Computed values

r²SCAN predicts that Al2GeLaZn (I4mm) has a cell volume per atom of 20 Å³/atom.
PBEsol gives TiPdAu (Cmmm) (1 + 1 superlattice) a cell volume per atom of 16 Å³/atom.
PBEsol predicts that MnO2S2Sr2Zn (P3m1) has a cell volume per atom of 19 Å³/atom.
r²SCAN gives In2NiPdPt2Y2 (P3m1) (superlattice with a 2 + 2 repeat) a cell volume per atom of 20 Å³/atom.
vdW-DF2 predicts that Ca2Ga4GeSn (Cmmm) has a cell volume per atom of 25 Å³/atom.
MS-PBEl gives AgMoNbRu4Ti (P4mm) (superlattice with a 2 + 2 repeat) a cell volume per atom of 15 Å³/atom.
r²SCAN gives C2NbV (Pmmn) (superlattice with a 2 + 2 repeat) a cell volume per atom of 10 Å³/atom.
MACE-MPA-0 (machine-learned potential) predicts that M'-type GdO4Ta has a cell volume per atom of 13 Å³/atom. In experiments on it, the volume is 12.61 Å³/atom (diffraction).
MACE-MPA-0 (machine-learned potential) predicts that 2H-CuAlO2 (P63/mmc) has a cell volume per atom of 10 Å³/atom. Experimentally, CuAlO2 (P63/mmc) has a volume of 9.99 Å³/atom (diffraction).
PBEsol gives CdCN2 (R-3m) a cell volume per atom of 13 Å³/atom. When it is measured, the volume is 13.10 Å³/atom (diffraction).
PET-OMAD-S (machine-learned potential) gives BaPdRuSi2 (I-4m2) a cell volume per atom of 20 Å³/atom.
PBEsol gives AgGaSeS (P-4m2) (2 + 2 superlattice) a cell volume per atom of 23 Å³/atom.